Computed values

| Formula | Space group | Case | Theory | Remark | Result | expt. |
|---|---|---|---|---|---|---|
| In3GaP4 | P3m1, No. 156 | [1-100] axis strained by +2%, remaining dimensions unchanged | DFT (r2SCAN) | - | theoretical minimum direct band gap 0.617 eV | In0.75Ga0.25P (P63mc): band gap 1.6 eV (nanostructure, 10 K, photoluminescence assigned to band-to-band emission) |
| Li2PtOsO6 | R-3, No. 148 | under biaxial strain of -3% in the (0001) plane, other dimensions fixed | DFT (PBE) | - | average nearest-neighbor distance 1.871 Å; d_min(Os–first shell) 1.910 Å; maximum first-shell bond length around osmium 1.910 Å | - |
| MnFe5Co | Cm, No. 8 | under biaxial strain of +1.5% in the (100) plane, other dimensions fixed | SevenNet-l3i5 (machine-learned potential) | - | energy difference ΔE with respect to the unstrained lattice 6.202 meV/atom; half-trace of the in-plane stress tensor (compression negative) 5.681 GPa | - |
| CuInI4 | R-3m, No. 166 | - | vdW-DF-C09 | - | electronic density of states near the Fermi level (within about 0.4 eV) 0.762 states/eV per atom | - |
| KBaZrNbO6 | F-43m | -0.8% biaxial strain in the (001) plane | DFT (LDA) | - | hole conductivity effective mass (directional harmonic mean) 1.297 mₑ; energy difference ΔE with respect to the unstrained lattice 2.450 meV/atom; half-trace of the in-plane stress tensor (compression negative) -3.689 GPa | - |
| antimony triiodide (SbI3) | - | 2D sheet, ε_biax = +1.6% in plane | PET-OMat-S (machine-learned potential) | - | energy difference ΔE with respect to the unstrained lattice 1.544 meV/atom; average in-plane stress σ2D (+ tensile, − compressive) 0.235 N/m | - |
| ThCr2Si2-type LaCo2P2 | - | ferromagnetic | WC | - | net magnetization 0.17 μ_B/atom | LaCo2P2 (tetragonal, I4/mmm): saturation moment per atom 0.156 μB (magnetic measurement) |
| YGa2N3 | P3m1, No. 156 | - | GW (G0W0 from PBE) | - | theoretical minimum direct band gap 1.997 eV | - |
| Sn2ZrTiO6 | P4/mmm, No. 123 | - | SevenNet-0 (machine-learned potential) | - | formation energy -2.24 eV/atom | - |
| Cd4Sb2Se | P-6m2, No. 187 | - | DFT (r2SCAN) | - | formation energy -0.16 eV/atom | - |
| VNbMo2 | P2/m, No. 10 | - | PET-OMAD-S (machine-learned potential) | - | bulk modulus B0 208 GPa | - |
| InGa4Sb5 | R3m, No. 160 | -1% uniaxial deformation along [0001] | DFT (LDA) | - | energy difference ΔE with respect to the unstrained lattice 0.865 meV/atom; uniaxial stress (tension positive) -0.898 GPa | - |
| LuAu2In | Fm-3m, No. 225 | - | DFT (PBEsol) | - | volume 19.6 Å^3/atom | volume 19.84 Å³/atom (diffraction) |
| FeCo3PtNi3 | P-4m2, No. 115 | - | DFT (PBE) | - | net magnetization 1.28 μ_B/atom | - |
| LaIr3 | R-3m, No. 166 | P = 4 GPa | DFT (LDA) | - | electronic density of states near the Fermi level (within about 0.4 eV) 0.877 states/eV per atom | - |
| CaAuAs | P63/mmc | - | SevenNet-0 (machine-learned potential) | - | second-order elastic constant C44 12.07 GPa | - |
| BTO (BaTiO3) | C2221, No. 20 | (001) plane strained biaxially by +0.8% | DFT (PBEsol) | - | a 5.755 Å; lattice parameter b 9.929 Å; length of lattice vector c 13.85 Å; volumetric mass density 5.872 g/cm3; average nearest-neighbor distance 2.082 Å; d_min(Ba–first shell) 2.767 Å | unstrained BaTiO3 (P4mm): density 5.9 g/cm³ |
| TiTa2NbCo8 | R3m, No. 160 | +0.8% uniaxial deformation along [0001] | MACE-MPA-0 (machine-learned potential) | - | volume 12.7 Å^3/atom | - |
| KY2CuS4 | Cmcm, No. 63 | (001) plane strained biaxially by +1% | PET-OMAD-S+D3(BJ) (machine-learned potential) | - | volume 21.3 Å^3/atom | unstrained KY2CuS4 (Cmcm): volume 22.50 Å³/atom (diffraction) |
| SrAl2HfO6 | P4/mmm | - | DFT (r2SCAN) | - | electron effective mass 0.62 mₑ | - |
| AlInO3 | R3c | -0.8% biaxial strain in the (0001) plane | DFT (PBEsol) | - | volume 10.1 Å^3/atom | - |
| breithauptite (NiSb) | P63/mmc | - | DFT (PBEsol) | - | volume 16.8 Å^3/atom | volume 17.28 Å³/atom (diffraction) |
| chromium nitride (CrN) | I4/mmm, No. 139 | - | SCAN | doubtful | electronic density of states near the Fermi level (within about 0.4 eV) 0.071 states/eV per atom | - |
| Pb5C3Ge2 | I-4m2, No. 119 | P = 3 GPa | DFT (PBE) | - | volume 23.1 Å^3/atom | - |
| HfGeSi4N8 | R3m, No. 160 | - | DFT (PBE) | - | volume 9.6 Å^3/atom | - |
| Zn2Sn3O8 | P63mc, No. 186 | (0001) plane strained biaxially by -3% | rigid-ion Morse (force field) | - | energy difference ΔE with respect to the unstrained lattice 23.53 meV/atom; half-trace of the in-plane stress tensor (compression negative) -10.72 GPa | - |
| simple cubic bismuth | Pm-3m, No. 221 | P = 0.5 GPa | DFT (r2SCAN) | - | second-order elastic constant C44 7.53 GPa | - |
| Zr2I3Br3 | Pm | at 0.5 GPa | PET-OMat-S+D3(BJ) (machine-learned potential) | - | volume 32.5 Å^3/atom | - |
| Co3Pt2Cu3 | P4mm, No. 99 | [001], [110] shear strain component = +3.6% | DFT (LDA) | - | net magnetization 0.68 μ_B/atom | - |
| NaInClI | R3m | at 2 GPa | PET-OMAD-S (machine-learned potential) | - | volume 28.6 Å^3/atom | - |
| CsMn2P2 | I4/mmm | - | DFT (PBEsol) | - | formation energy -0.53 eV/atom | - |
| Li2CoNiO4 | Imma, No. 74 | - | DFT (r2SCAN) | - | net magnetization 0.12 μ_B/atom | - |